compound  space group  system  measured  functional  remark  calculated band gap [eV]
Au$_{2}$HPS$_{4}$  P1  -  -  vdW-DF-cx  -  2.10
ordered Ba$_{0.5}$Sr$_{0.5}$Al$_{2}$  F$\bar{4}$3m  -  -  r²SCAN  -  0.00
Sr2FeTaO6  Fm-3m  -  Sr2FeTaO6 (alloy, Pnma): band gap = 2.08 eV (nanostructure, diffuse reflectance)  HSE06  not the ground state  2.88
CaCoOS  Cmc2$_{1}$  -  -  r2SCAN0  -  4.60
GeBiTe$_{3}$  R$\bar{3}$  +1.5% uniaxial strain along [1-100]  -  HSE06+D3(BJ)  -  0.60
Ta2Zr2GeSi  P4mm  in the unit cell of Ta2V2GeSi  -  HSE06  -  0.00
AuIrS$_{2}$  R$\bar{3}$m  -  -  HSE06  -  2.11
Si$_{4}$CGe$_{3}$  P$\bar{4}$m2  -  -  HSE06  -  0.00
Ti$_{2}$VSi$_{3}$  Amm2  -  -  HISS  -  0.00
BeMg3SeTeS2  Cm  -  -  HSE06  -  3.44
ordered In$_{0.4}$Ga$_{0.6}$As$_{0.2}$P$_{0.8}$  Imm2  -  -  HSE06  -  1.59
ScIrSn  F$\bar{4}$3m  -  -  mBEEF  -  0.00
B4PAsSb2  Pmm2  -  -  HSEsol  -  0.87
Ba2LaZrO6  C2/m  at 12 GPa  -  HSE06  -  0.00
CsK$_{2}$I$_{3}$  P$\bar{3}$m1  -  -  PBEsol0  -  5.50
ordered InBr$_{0.5}$Cl$_{0.5}$  Pm  -  -  HSE06  -  1.78